Calculated properties

crystal; space group; case; theory; remark; result; experiment
Ta3C4; Immm; same cell size and shape as Ta3B4; GGA-PBEsol; doubtful: a control may not isolate what it is meant to, or may not be quite as described; density of states within about 0.2 eV of the Fermi level 0.387 states/eV per atom; -
Ti6CrSb2; Amm2; at 3 GPa; r²SCAN-L; doubtful: the average over energy may be far from the value at the Fermi level itself, and can even change the other way; density of states within about 0.2 eV of the Fermi level 1.061 states/eV per atom; -
CoPd3; R-3m; at 15 GPa; GGA-PBEsol; doubtful; "magnetocrystalline anisotropy (positive for an easy axis) 0.177 meV/atom; magnetocrystalline anisotropy per volume (positive for an easy axis) 2.199 MJ/m³"; Co0.25Pd0.75 (alloy, Fm-3m): magnetic anisotropy constant = 0.07 MJ/m³ (perpendicular film anisotropy Ku = MsHk/2, 50 nm sputtered film on MgO seed, nominal composition, approximate)
ScBiO2; R-3m; -; MACE-MPA-0 (machine-learned potential); -; formation energy -2.54 eV per atom; -
VAu7; I4/mmm; -; PBEsol+DMFT; -; theoretical band gap 0.00 eV; -
Nb8Ru3Zn; P4/mmm; -; GGA-PBEsol; -; "density of states within about 0.4 eV of the Fermi level 0.832 states/eV per atom; shear modulus (Hill average) 55.99 GPa; Young's modulus (Hill average) 154.5 GPa; elastic constant C11 275.7 GPa; elastic constant C12 229.6 GPa; elastic constant C13 153.3 GPa"; -
BaCa3O4; Cmmm; at 3 GPa; HSE06+BSE; -; refractive index at 589 nm with excitons 2.018; -
Ag2CuIn; P3m1; at 8 GPa; WC; doubtful; "density of states within about 0.2 eV of the Fermi level 0.252 states/eV per atom; mean Fermi velocity 11.22 10⁵ m/s"; -
C12H12S4; P2_1/c; at 3 GPa; rVV10; -; hole mass (harmonic mean over directions) 0.716 m_e; -
Zn6SSeTe4; Cm; -; Stillinger-Weber (force field); -; volume 29.1 Å³ per atom; -
W9Cu; Cmmm; -; PET-OMat-S (machine-learned potential); -; bulk modulus 268 GPa; -
Al2B3N5; I-4m2; -; HSE; -; theoretical smallest direct gap 4.658 eV; -
anti-CdI2-type Ti2O; -; -; DFT-LDA; -; "density of states within about 0.2 eV of the Fermi level 0.358 states/eV per atom; mean Fermi velocity 3.834 10⁵ m/s"; -
Hg2Ga2S3Te; Pm; -; GGA-PBEsol; -; density of states within about 0.2 eV of the Fermi level 0.129 states/eV per atom; -
V2Ir3Zn; P4/mmm; -; vdW-DF3-opt1; -; density of states within about 0.2 eV of the Fermi level 0.912 states/eV per atom; -
Ca4O2TeSe; Amm2; -; HSE; -; "theoretical smallest direct gap 2.383 eV; median energy of the optical transitions 6.538 eV"; -
YMn2Sn2; I4/mmm; -; MACE-MPA-0 (machine-learned potential); not the ground state; formation energy -0.21 eV per atom; -
BaAuZn2Ga; I4mm; -; GGA-PBEsol; -; volume 21.5 Å³ per atom; -
Zn4O3S; I-42m; -; SG4; -; volume 13.4 Å³ per atom; -
Ag3BrI2; Imm2; -; DFT-LDA; -; hole mass (harmonic mean over directions) 0.371 m_e; -
TaCoNi2; Amm2; -; SevenNet-l3i5 (machine-learned potential); -; formation energy -0.35 eV per atom; -
L12 Pt3Sn; Pm-3m; -1% uniaxial strain along [111]; vdW-DF-cx; -; volume 16.3 Å³ per atom; unstrained Pt3Sn (Pm-3m): volume = 16.00 Å³/atom (diffraction)
W2CoIr; Pmma; under biaxial strain of -0.75% in the (010) plane; GGA-PBEsol; -; "density of states within about 0.4 eV of the Fermi level 0.771 states/eV per atom; energy relative to the unstrained cell 3.412 meV/atom; mean in-plane stress, positive in tension -5.077 GPa"; -
La3YLu2O9; P3m1; ε_biax = -3% in the (10-10) plane, all other strains zero; r²SCAN; -; theoretical smallest direct gap 4.218 eV; -
C16Co3CrNO14; P2_1/m; at 6 GPa; DD-RSH-CAM; -; theoretical smallest direct gap 4.647 eV; -
Ag3Ga2InSeS5; P1; -; PET-OMat-S (machine-learned potential); -; volume 23.7 Å³ per atom; -
Na2ScH5; P4/mmm; -; GGA-PBEsol; -; formation energy -0.13 eV per atom; -
Sc2NiPd; P4/mmm; -; r²SCAN; -; volume 16.8 Å³ per atom; -
CaTaNO2; I4/mcm; -; GAM; -; theoretical smallest direct gap 1.303 eV; CaTaNO2 (alloy, Pnma): band gap = 2.6 eV
BaPt2Si; Pmmn; -; MACE-MPA-0 (machine-learned potential); -; formation energy -0.82 eV per atom; -
CdAlCl5; Immm; -; optB88-vdW; -; formation energy -1.44 eV per atom; -
HfNbSnS6; Cm; -; DFT-LDA; doubtful: it includes the strain energy of another functional's geometry; formation energy -1.24 eV per atom; -